DFT results

[DFT (r2SCAN)] orthorhombic Eu2RhSi3 (space group C2221): bulk modulus = 85 GPa
[r2SCAN+rVV10] trigonal Zr2OCl (space group P-3m1): density = 5.81 g/cm³, energy above competing phases = 226 meV/atom, cohesive energy = 6.08 eV/atom, states at Fermi level = 0.30 per eV per atom
[r2SCAN+U] cubic Cs2PbMnCl6 (space group Fm-3m): density = 3.94 g/cm³
[HSEsol] hexagonal KAgTe (space group P63/mmc): volume = 31.0 Å³/atom
[r2SCAN+U] monoclinic Mn9O10 (space group P2): density = 4.23 g/cm³
[r2SCAN+rVV10] Ruddlesden-Popper Sr2CoO4: volume = 12.6 Å³/atom
[DFT (r2SCAN)] tetragonal BeIn2S4 (space group I-42m): computed band gap = 2.18 eV
[DFT (PBE)] YC2 (space group P42/mnm): density = 4.07 g/cm³, energy above competing phases = 188 meV/atom, cohesive energy = 6.72 eV/atom, states at Fermi level = 0.41 per eV per atom; vs measured: YC2 (tetragonal, I4/mmm): density 4.53 g/cm³ (theoretical), cohesive energy 6.81 eV per atom (atomization energy from thermochemical data at 298 K)
[DFT (r2SCAN)] hexagonal MgPt(CN)2 (space group P63/mmc): volume = 12.1 Å³/atom
[HSE06+D3] LaSe2 (space group P21/c): computed band gap = 0.52 eV; vs measured: LaSe2 (P21/c): band gap 1.06 eV (film, optical transmission)
[r2SCAN+U+V] Cs2V2HF5 (space group Amm2), element: V: mean U by linear response in r2SCAN = 5.45 eV, mean V to the ligands by linear response in r2SCAN = 1.08 eV
[hybrid DFT (HSE06)] TmLuF6 (space group P-6) (remark: 4f levels left out): computed band gap = 10.22 eV
[DFT (r2SCAN)] tetragonal Ra2Fe2OSe2F2 (space group I4/mmm): volume = 20.2 Å³/atom
[r2SCANh] tetragonal perovskite potassium niobate: energy of formation = -2.78 eV/atom; vs measured: KNbO3 (orthorhombic perovskite, Amm2): formation enthalpy -1336 kJ/mol (powder, 298 K, oxide melt solution calorimetry with thermochemical cycle)
[hybrid DFT (HSE06)] 2H-copper indium oxide: computed least direct gap = 2.65 eV, density = 6.37 g/cm³
[DFT (PBE)] NaOCN (space group Ima2): computed least direct gap = 4.78 eV